First-principles data

formula & space group & case & functional & remark & computed band gap [eV] & expt. \\
\hline
HgAg$_{2}$Si & F$\bar{4}$3m, #216 & - & revTPSS & - & 0.00 & - \\
YAgTe2 & P-421m & - & HSEsol & - & 1.46 & - \\
ordered Si$_{0.5}$Ge$_{0.5}$ & R$\bar{3}$m, #166 & - & HSE06@PBE & - & 0.97 & Si0.5Ge0.5 (alloy, amorphous): optical gap 1.43 eV (film, hydrogenated a-Si,Ge:H, about 50 at.% Ge, magnetron sputtered, Tauc plot) \\
PbCdCe$_{3}$Ca$_{3}$ & R$\bar{3}$m, #166 & - & DFT (PBEsol) & - & 0.00 & - \\
Li8TiO6 & P63cm & - & DFT (r2SCAN) & - & 4.71 & - \\
fluorite-type strontium difluoride & - & - & DFT (LDA) & - & 6.69 & - \\
ordered Sb$_{2}$S$_{1.5}$Se$_{1.5}$ & - & two-dimensional structure & DFT (PBE) & - & 1.01 & - \\
ordered AlP$_{0.5}$As$_{0.25}$Sb$_{0.25}$ & P$\bar{4}$2m, #111 & - & GW (G0W0 from PBEsol) & - & 1.19 & - \\
cristobalite-type boron orthophosphate & I$\bar{4}$, #82 & (001) plane strained biaxially by -0.8% & HSE06@PBE & - & 9.45 & - \\
Al$_{2}$Ga$_{2}$Sc$_{3}$LuO$_{12}$ & R3, #146 & +2.4% [0001] uniaxial strain & r²SCANh & - & 5.71 & - \\
ordered GeS$_{0.25}$Se$_{0.75}$ & Pm, #6 & (001) plane strained biaxially by +1.2% & HSE06@PBE & - & 1.46 & GeS0.25Se0.75 (alloy, Pnma): band gap 1.27 eV (nanostructure, diffuse reflectance) \\
Ti4CN3 & C2/m & +1.6% uniaxial strain along [100] & DFT (LDA) & - & 0.00 & - \\
MgGeSn$_{2}$N$_{4}$ & C2, #5 & +4.5% [001]/[010] shear strain & HSE06@PBE & - & 1.52 & - \\
ordered Sn$_{0.25}$Si$_{0.75}$ & Imm2, #44 & cell parameters taken from GeSi$_{3}$ & RPBE & doubtful: so small a gap may close between the k-points & 0.09 & - \\
ordered Sn$_{0.25}$Ge$_{0.5}$Si$_{0.25}$ & Cm, #8 & +3% [100] uniaxial strain & DFT (PBE) & - & 0.00 & - \\
NaSi2N3 & Cmc21 & - & PBE+D3(BJ) & - & 4.38 & - \\
HfTa3C2O2 & P3m1 & - & DFT (PBE) & - & 0.00 & - \\
Al2SeS & P3m1 & +4.5% biaxial strain in the (0001) plane & HSE06@PBE & - & 1.69 & - \\
CaKCO$_{3}$F & P$\bar{6}$m2, #187 & - & HSE06@PBE & - & 6.23 & - \\
beta-lead monoxide & Pbcm, #57 & +6.75% [001]/[100] shear strain & HSE06@PBE & - & 2.88 & unstrained PbO (massicot (β), Pbcm): band gap 2.8 eV (approximate value) \\
cubic cesium thallium trichloride & Fm$\bar{3}$m, #225 & +3% [111] uniaxial strain & HSE06@PBE & - & 0.94 & unstrained CsTlCl3 (perovskite): optical gap 2.5 eV (approximate value) \\
ordered CuIn$_{0.5}$Al$_{0.5}$O$_{2}$ & P$\bar{3}$m1, #164 & +1.2% [1$\bar{1}$00] uniaxial strain & HSE03 & - & 1.72 & - \\
ordered Mg$_{0.25}$Hg$_{0.75}$Te & Pm, #6 & - & r²SCANh & - & 0.68 & - \\
alpha-caustic soda & Cmcm, #63 & -1.5% axial strain along [100] at fixed cross-section & HSEsol & - & 4.44 & - \\
ordered In$_{0.4}$Al$_{0.6}$As & C2, #5 & - & PBE0@PBE & - & 2.38 & - \\
CdHgSe2 & P4/mmm & started as Amm2 & DFT (r2SCAN) & - & 0.00 & - \\
2H-tungsten(IV) selenide & - & (0001) plane strained biaxially by -1.5% & DFT (r2SCAN) & - & 1.02 & WSe2 (P63/mmc): band gap 1.2 eV (n-type) \\
ordered Ta$_{0.5}$Nb$_{0.5}$Cr$_{2}$ & F$\bar{4}$3m, #216 & - & LDA (VWN) & - & 0.00 & - \\
ordered AlP$_{0.75}$As$_{0.25}$ & R3m, #160 & - & GW (G0W0 from PBE) & - & 2.10 & - \\
fluorite hafnium dioxide & - & - & rSCAN & - & 4.28 & HfO2 (phase not stated): band gap 5.5 eV \\
CuSrO$_{2}$ & Cmcm, #63 & (001) plane strained biaxially by -0.5% & PBE+D3(BJ) & - & 0.00 & CuSrO2 (Cmcm): optical gap 1.42 eV (roughly, for light polarised along the Cu–O chains, at 300 K, by optical absorption and photoreflectance, on a single crystal) \\
Sr2ZrTiO6 & P4/mmm & - & GW (G0W0 from PBEsol) & - & 3.94 & - \\